DFT results

Compound  Space group  System  Theory  Remark  Result  measured
breithauptite (NiSb)  P63/mmc  -  LDA  -  volume 16.6 Å³ per atom  volume 17.28 Å³/atom (diffraction)
monoclinic NaFeBO3  C2/c  -  PBE+U  -  magnetic moment 0.00 μB per atom  -
L21 YAu2In  -  -  r2SCAN  -  volume 21.0 Å³ per atom  volume 20.47 Å³/atom (diffraction)
cubic Os4AlGaO8  F-43m  -  PET-OMat-S (machine-learned potential)  -  lowest optical phonon at the zone centre (negative if imaginary) 105.2 cm⁻¹  -
B2AsSb  P-4m2  -  WC  -  volume 16.1 Å³ per atom  -
monoclinic Zr2TaTiSi4  Pm  -  PBEsol  -  volume 16.0 Å³ per atom  -
rhombohedral LiAlS2  R3m  -  PBE+D3(BJ)  -  formation energy -1.26 eV per atom  -
rhombohedral Cu6Hg3As4S12  R3  +1.5% uniaxial strain parallel to [0001]  PBEsol  -  energy relative to the unstrained cell 1.165 meV/atom; uniaxial stress, positive in tension 1.256 GPa  -
monoclinic LuTiO3Cl  C2/m  +1.6% equibiaxial strain in (010), other strain components zero  PBE  -  mean distance to the nearest neighbour 2.092 Å; shortest distance from Lu to its first shell of neighbours 2.143 Å; longest distance from Lu to its first shell of neighbours 2.435 Å  -
rhombohedral ordered AlP0.4As0.6  R3m  -  SevenNet-0 (machine-learned potential)  -  shear modulus (Hill average) 35.91 GPa; Young's modulus (Hill average) 93.56 GPa  -
hexagonal La3Pt  P63/mmc  -  PET-OMat-S (machine-learned potential)  -  formation energy -0.39 eV per atom  -
CsCl-type LiAu  Pm-3m  -  PBEsol  -  volume 14.3 Å³ per atom  -
Pt  Fm-3m  -  PBEsol  -  elastic constant C44 80.51 GPa  C44 76.5 GPa (single crystal, 300 K)
NiP  P63/mmc  on the lattice of NiAs  PBEsol  -  density of states within about 0.2 eV of the Fermi level 0.628 states/eV per atom; mean Fermi velocity 4.669 10⁵ m/s; largest spin moment on one atom 0.000 μB  -
monoclinic RuSbS  P21/c  +0.75% uniaxial strain parallel to [010]  HSE06@PBE  -  calculated smallest direct gap 1.796 eV  -
alpha-CsSnI3  Pm-3m  -0.8% uniaxial strain along [001]  PW91  -  volume 49.6 Å³ per atom  unstrained CsSnI3 (Pnma): volume 43.59 Å³/atom (300 K, diffraction)
cubic Na2O  Fm-3m  (110) biaxial strain, ε = +2.4%  PET-OMat-S (machine-learned potential)  -  energy relative to the unstrained cell 4.492 meV/atom; mean in-plane stress, positive in tension 1.955 GPa  -
wurtzite InP  -  at 3 gigapascals  GFN1-xTB (tight binding)  -  volume 25.7 Å³ per atom  InP (F-43m) at ambient pressure: volume 25.27 Å³/atom (diffraction)
GaAlNAs  P3m1  -  PET-OMat-S (machine-learned potential)  -  volume 17.0 Å³ per atom  -
cubic Rb4GeS4  P-43m  -  revTPSS  -  calculated band gap 2.62 eV  -
rhombohedral InGa2N3  R3  -  PBE  -  volume 13.1 Å³ per atom  -
rhombohedral Sc2InAlO6  R3  (0001) biaxial strain, ε = -1%  r2SCAN  -  energy relative to the unstrained cell 3.010 meV/atom; mean in-plane stress, positive in tension -4.203 GPa  -
TaNb3C2N2  I4/mmm  -1.5% biaxial strain in the (001) plane  PET-OMat-S (machine-learned potential)  -  energy relative to the unstrained cell 11.67 meV/atom; mean in-plane stress, positive in tension -11.58 GPa  -
rhombohedral ScGaO3  R3c  lattice fixed to that of ScAlO3  PBEsol  without LO-TO splitting  highest zone-center phonon 727 cm⁻¹  -
WS3  P6/mmm  at 8 GPa  r2SCAN  -  volume 25.2 Å³ per atom  -
orthorhombic Nb2CuAl  Pmmm  (001) biaxial strain, ε = -1%  PBEsol  -  density of states within about 0.2 eV of the Fermi level 0.626 states/eV per atom; mean Fermi velocity 3.931 10⁵ m/s; energy relative to the unstrained cell 2.109 meV/atom; mean in-plane stress, positive in tension -2.364 GPa  -
trigonal Sr3SiS  P3m1  -  PBEsol  -  calculated smallest direct gap 0.599 eV  -
tetragonal Cd6ZnS7  I-4m2  (110) biaxial strain, ε = -2%  LDA  -  electron effective mass 0.12 electron masses  -
tetragonal Y3Si6N11  P4bm  (001) biaxial strain, ε = -0.5%  PBEsol  -  energy relative to the unstrained cell 0.739 meV/atom; mean in-plane stress, positive in tension -1.860 GPa  -
orthorhombic FeGeSi  Cmmm  -3% equibiaxial strain in (001), other strain components zero  PBEsol  doubtful  energy relative to the unstrained cell 34.97 meV/atom  -
Ti3MoSi8  Amm2  -  SevenNet-0 (machine-learned potential)  -  volume 14.2 Å³ per atom  -
tetragonal MnFe3Pd2Pt2  P4mm  -3.6% uniaxial strain parallel to [001]  PBE  -  density of states within about 0.2 eV of the Fermi level 0.749 states/eV per atom; spin polarisation near the Fermi level -56.35 %; largest spin moment on one atom 3.721 μB; energy relative to the unstrained cell 8.923 meV/atom; uniaxial stress, positive in tension -5.007 GPa  -